At the r2SCAN+rVV10 level, WMoSe3Te [P3m1] shows a formation energy per atom of -0.54 eV atom⁻¹. According to LDA, FeW3 [R-3m] has a volumetric mass density of 17.64 g cm⁻³, a mean nearest-neighbour distance of 2.643 angstrom, an a of 8.656 angstrom, a lattice constant c of 2.643 angstrom and a mean bond length between the Fe site and its 8 nearest neighbours of 2.648 angstrom. According to PBEsol, ordered Cd0.25Zn0.75S0.5Se0.5 [P3m1] has a formation energy per atom of -0.68 eV atom⁻¹. According to PBE, Si2GeO6 [C222] has an a of 5.167 angstrom, a cell length b of 9.103 angstrom, a lattice constant c of 5.700 angstrom, a volumetric mass density of 2.785 g cm⁻³, a mean nearest-neighbour distance of 1.637 angstrom and a shortest Ge–X distance (X in the first shell) of 1.744 angstrom. According to PBEsol, CoRu3 [Imm2] (+1.5% [010] uniaxial strain) (remark: doubtful) has a net magnetic moment μ of 0.17 μB/atom. At the PBEsol level, Na2PF [P3] (-1.5% [0001] uniaxial strain) shows a V/N of 18.6 Å^3/atom. According to LDA, ordered MgS0.4Se0.4Te0.2 [Imm2] has an electron band mass of 0.19 m_0. At the r2SCAN level, rhombohedral TaBiBa2O6 (remark: doubtful: it includes the strain energy of another functional's geometry) shows a formation energy per atom of -2.78 eV atom⁻¹. At the LDA (VWN) level, NiPtSi2 [Pmn21] shows a calculated E_gap of 0.00 eV. According to PBE, β-Si3N4 [P63/m] (started as P63/m) has a formation energy per atom of -1.10 eV atom⁻¹. In experiments on it, the formation enthalpy is -828 kJ/mol (powder, 298.15 K, fluorine combustion calorimetry). According to MACE-MPA-0 (machine-learned potential), Pb2TiTaO6 [P4/mmm] has a V/N of 13.3 Å^3/atom. At the LDA level, a free-standing 2D crystal of ReMoSe4 shows a work function φ of 4.51 eV.